Simulation summary

Calculations on a 2D sheet of Ta₂CSeTe in P3m1, trigonal (1 monolayer) with r²SCAN yield a computed bandgap energy of 0.0 eV.

Calculations on a neutral Pd vacancy in Mg2Pd in I41/amd (48-atom cell, Mg-rich) with MS-PBEl (remark: doubtful: it includes the strain energy of another functional's geometry) yield a ΔE_f of 0.3 eV.

With GGA-PBEsol, we obtain for the neutral V_{Ag} defect (7-fold site) in BaAg₈Te₆ in R-3, rhombohedral (30 atoms per supercell) a D(E) averaged from about 0.4 eV below to about 0.4 eV above E_F of 0.540 states/eV per atom.

Calculations on BaSr₄Ta₄O₁₅ in P3m1, trigonal with HSE yield a V/N of 14 Å³/atom.

Calculations on the neutral V_{As} defect in Ba₄Au₂AsP in P2/m, monoclinic (32 atoms per supercell) with r²SCAN yield a mean radial shift ⟨Δr⟩ of the defect's first neighbours (negative if inward) of 0.140 Å and a maximum atomic displacement in the host lattice of 0.169 Å.

Calculations on the (010) surface of Ca2PtAu in P21/m (8.8 Å film) with GGA-PBEsol yield an electron work function of 3.1 eV.

Calculations on a (010) slab of PtAg in Pmmn, orthorhombic (7.1 Å thick film) with HSE (remark: doubtful: it includes the strain energy of another functional's geometry) yield a surface energy of 1.2 J m⁻².

Calculations on CsAuSe₃ in C2/c, monoclinic with BLYP yield a computed direct gap E_g,dir of 1.507 eV.

Calculations on the neutral Zn_{Sc} defect (next to 1 Ni, 6 Sc and 7 Zn) in Sc₆NiZn₅ in Cmmm, orthorhombic (36-atom simulation cell, with respect to the elemental phases) with r²SCAN yield a ΔE_f of 0.8 eV.

Calculations on the neutral V_{Zn} defect (site 3 of 3) in LaZn₄ in Cmcm, orthorhombic (30 atoms per supercell) with GGA-PBEsol yield a D(E) averaged from about 0.4 eV below to about 0.4 eV above E_F of 0.650 states/eV per atom.

Calculations on Li substituting for Au (site 4 of 5) in Mg3Au12In in P4/mmm (1 in 24) with r2SCAN+D3(BJ)-ATM yield a D(E) averaged from about 0.4 eV below to about 0.4 eV above E_F of 0.299 states/eV per atom.

With r²SCAN, we obtain for Co₂FeAl in I4/mmm, tetragonal a v_t (polycrystal) of 4.027 km/s and a Debye temperature from elastic wave velocities of 593.0 K.

With r²SCAN, we obtain for a (11-20) slab of In₄GaTe₃Se₂ in R-3m, rhombohedral (6.3 Å thick film) a D(E) averaged from about 0.2 eV below to about 0.2 eV above E_F of 0.234 states/eV per atom.

Calculations on a (001) slab of VAlF₅ in Immm, orthorhombic (11.3 Å thick film) with r2SCAN+D3(BJ)-ATM yield an electron affinity (EA) of 4.5 eV.

Calculations on FrK₂As in Fm-3m, cubic with mBEEF (remark: doubtful: it includes the strain energy of another functional's geometry) yield a ΔH_f of -0.3 eV/atom.

Calculations on the Ga_{Al} defect (site 1 of 3) in Pt₂NiAl₃ in R3m, rhombohedral (1 of 12 replaced) with HLE17 yield a D(E) averaged from about 0.4 eV below to about 0.4 eV above E_F of 0.448 states/eV per atom.

With SevenNet-0 (machine-learned potential), we obtain for the neutral V_{Al} defect (9-fold site) in Sc₃NiAl₅ in P31m, trigonal (27-atom simulation cell, with respect to the elemental phases) a ΔE_f of 1.1 eV.

With r²SCAN, we obtain for the Fe_{Sn} defect in ilmenite-type CaSnO₃ (1 of 8 replaced) a total magnetization of the cell of 4 μ_B and a maximum local spin moment of 3.448 μ_B.

With r²SCAN, we obtain for a (101) slab of WPtAu in P4/nmm, tetragonal (8.1 Å thick film) a surface energy of 1.9 J m⁻².

With HSE, we obtain for LiCN in Pnma, orthorhombic a unit-cell parameter a of 8.621 Å, a cell parameter along the b axis of 3.695 Å and a cell parameter along the c axis of 6.709 Å. In the lab, LiCN (Pnma) shows a = 8.73, b = 3.73, c = 6.52 Å (diffraction, on the paper's own axes).

With vdW-DF3-opt1, we obtain for HgAl₂Te₂Se₂ in P1, triclinic a CBM effective mass of 0.15 m_e.

Calculations on a (10-10) slab of Ti₃Co₂Cu in P-3m1, trigonal (10.9 Å thick film) with SevenNet-l3i5 (machine-learned potential) yield a surface energy of 1.7 J m⁻².

Calculations on a (110) slab of SrScCuTe₃ in Cmcm, orthorhombic (4.0 Å thick film) with GGA-PBEsol yield a surface energy of 0.6 J m⁻².

Calculations on the neutral V_{Mg} defect in MgAg₂AsS₄ in I-4, tetragonal (32 atoms per supercell) with GGA-PBEsol yield a D(E) averaged from about 0.4 eV below to about 0.4 eV above E_F of 0.279 states/eV per atom.

Calculations on N substituting for S (site 6 of 6) in NbSnS3Se in P3m1 (1 in 18) with SevenNet-0 (machine-learned potential) (remark: doubtful: it includes the strain energy of another functional's geometry) yield a substitution energy of 0.3 eV.

With GGA-PBEsol, we obtain for the Hf_{Ca} defect in CaY₃ in P6₃/mmc, hexagonal (1 of 6 replaced) a substitution energy of -0.1 eV.

With HSE, we obtain for the Co_{Fe} defect in WFe₄Zn in F-43m, cubic (1 of 16 replaced) a D(E) averaged from about 0.4 eV below to about 0.4 eV above E_F of 0.408 states/eV per atom, a spin polarisation in the vicinity of the Fermi level of 9.33 %, a total magnetization of the cell of 34.33 μ_B and a maximum local spin moment of 2.872 μ_B.

Calculations on Sc₇CoBr₁₂ in R-3, rhombohedral with HSE yield a computed widest gap in the density of states around E_F of 1.922 eV and a computed gap between the highest occupied and lowest unoccupied levels of 0.856 eV.

With r²SCAN, we obtain for the C_{N} defect (site 1 of 6) in Ga₂B₅N₆P in R3m, rhombohedral (doped with 16.7% carbon) a unit-cell parameter a of 2.828 Å, a cell parameter along the c axis of 50.31 Å, a ⟨d⟩ from the doped site to its 3 NNs of 1.683 Å and a change in cell volume per atom of 0.575 %.

Calculations on a (100) slab of CaIrSn in P4/nmm, tetragonal (4.4 Å thick film) with TASK yield a D(E) averaged from about 0.2 eV below to about 0.2 eV above E_F of 0.736 states/eV per atom.

With r²SCAN, we obtain for a (110) slab of SnSi₂Ge₃ in Cmc2₁, orthorhombic (H-terminated 7.9 Å slab) a nucleus-to-nucleus film thickness excluding hydrogen atoms of 6.836 Å and a closest contact distance among atoms other than hydrogen of 2.378 Å.

With r2SCAN+rVV10, we obtain for SnGe₃ in P3m1, trigonal a D(E) averaged from about 0.4 eV below to about 0.4 eV above E_F of 0.163 states/eV per atom.